Computed values

At the DFT (PBEsol) level, NaCd2AlSe3S (space group Cm) shows an average ε_∞ of 5.851 and a polarization-averaged long-wavelength refractive index of 2.419.
At the r2SCAN meta-GGA level, AlPS2TeSe (space group P1) (2 + 2 superlattice) shows an average ε_∞ of 5.944 and a polarization-averaged long-wavelength refractive index of 2.438.
At the DFT-LDA level, perovskite KTaO3 (uniaxial strain ∥ [001]: +2.4%, transverse dimensions constant) shows an average ε_∞ of 5.559, a polarization-averaged long-wavelength refractive index of 2.358 and a signed birefringence (n_ε − n_ω) of 0.019. When unstrained KTaO3 (Pm-3m) is measured, the electronic permittivity is 4.3 (single crystal, infrared reflectivity) and the refractive index is 2.229 (single crystal, at 633 nm).
According to r2SCAN meta-GGA, CdAl2SeTe3 (space group P1) has an average ε_∞ of 6.680 and a polarization-averaged long-wavelength refractive index of 2.585.
According to DFT (PBEsol), RbScF2BrCl (space group I4/mmm) has an average ε_∞ of 2.893, a polarization-averaged long-wavelength refractive index of 1.701 and a signed birefringence (n_ε − n_ω) of 0.176.
At the r2SCAN meta-GGA level, ordered Al0.25Ga0.75OF (space group P-6m2) shows an average ε_∞ of 2.775, a polarization-averaged long-wavelength refractive index of 1.666 and a signed birefringence (n_ε − n_ω) of -0.052.
At the DFT (PBEsol) level, NaLiCdSnTe4 (space group I-4) shows an average ε_∞ of 7.178 and a polarization-averaged long-wavelength refractive index of 2.679.
At the r2SCAN+D3(BJ)-ATM level, AuGeTaO5 (space group C2/c) (fixed AgGeTaO5 cell) shows an average ε_∞ of 4.857 and a polarization-averaged long-wavelength refractive index of 2.204.
At the r2SCAN+D3(BJ)-ATM level, Cs2TiBr4Cl2 (space group I4/mmm) shows an average ε_∞ of 3.488 and a polarization-averaged long-wavelength refractive index of 1.868.
At the DFT (PBEsol) level, BaSr2V2O8 (space group R3m) shows an average ε_∞ of 3.954, a polarization-averaged long-wavelength refractive index of 1.988 and a signed birefringence (n_ε − n_ω) of 0.022.
At the DFT (PBEsol) level, ordered InPSTe2.5Se0.5 (space group P1) (ε_[010] = +1%, uniaxial) (remark: doubtful) shows an average ε_∞ of 12.29 and a polarization-averaged long-wavelength refractive index of 3.505.
At the r2SCAN meta-GGA level, TlAsF6 (space group R-3m) (fixed TlSbF6 cell) shows an average ε_∞ of 2.219, a polarization-averaged long-wavelength refractive index of 1.490 and a signed birefringence (n_ε − n_ω) of 0.025.
According to DFT-LDA, ilmenite-type ZnGeO3 (space group R-3) has an average ε_∞ of 4.309, a polarization-averaged long-wavelength refractive index of 2.076 and a signed birefringence (n_ε − n_ω) of -0.033.
At the DFT (PBEsol) level, InGa3P4 (space group R3m) (remark: doubtful) shows an average ε_∞ of 10.94 and a polarization-averaged long-wavelength refractive index of 3.308.
According to r2SCAN meta-GGA, ZnCN2 (space group R-3m) has an average ε_∞ of 4.488, a polarization-averaged long-wavelength refractive index of 2.119 and a signed birefringence (n_ε − n_ω) of 0.763.
According to GAM, LuVO4 (space group Cmcm) has an average ε_∞ of 3.835 and a polarization-averaged long-wavelength refractive index of 1.958.
At the DFT (PBEsol) level, RbNaCdSe2 (space group I-4m2) (remark: doubtful) shows an average ε_∞ of 5.492, a mean phonon thermal conductivity κ_ph at a temperature of 300 K of 0.717 W/mK, a lattice contribution to the thermal conductivity normal to the c axis at 300 K of 0.868 W/mK, a κ_ph ∥ c at 300 K of 0.414 W/mK, a directionally averaged lattice thermal conductivity at 300 K without isotope scattering of 0.720 W/mK and a polarization-averaged long-wavelength refractive index of 2.344.
According to DFT (PBEsol), CaMgAgAlS4 (space group I-4) has an average ε_∞ of 4.950, a polarization-averaged long-wavelength refractive index of 2.225 and a signed birefringence (n_ε − n_ω) of -0.099.
At the DFT (PBEsol) level, ordered Ga0.75Al0.25P0.25As0.75 (space group Pmm2) ((001)-plane biaxial strain: +0.5%) (remark: doubtful) shows an average ε_∞ of 11.93 and a polarization-averaged long-wavelength refractive index of 3.454.
According to DFT (PBEsol), BaCaAuSb (space group F-43m) (remark: doubtful) has an average ε_∞ of 29.17 and a polarization-averaged long-wavelength refractive index of 5.401.
At the DFT (PBEsol) level, RbIn2IBr2 (space group I4/mmm) shows an average ε_∞ of 4.920 and a polarization-averaged long-wavelength refractive index of 2.218.
According to AK13, Li3H2F (space group Immm) has an average ε_∞ of 2.402 and a polarization-averaged long-wavelength refractive index of 1.550.
At the DFT (PBEsol) level, PbZn3Se2Te2 (space group Amm2) (remark: doubtful) shows an average ε_∞ of 10.81 and a polarization-averaged long-wavelength refractive index of 3.288.
According to EV93, AuIn5S4Se4 (space group P-42m) (remark: doubtful) has an average ε_∞ of 6.900 and a polarization-averaged long-wavelength refractive index of 2.627.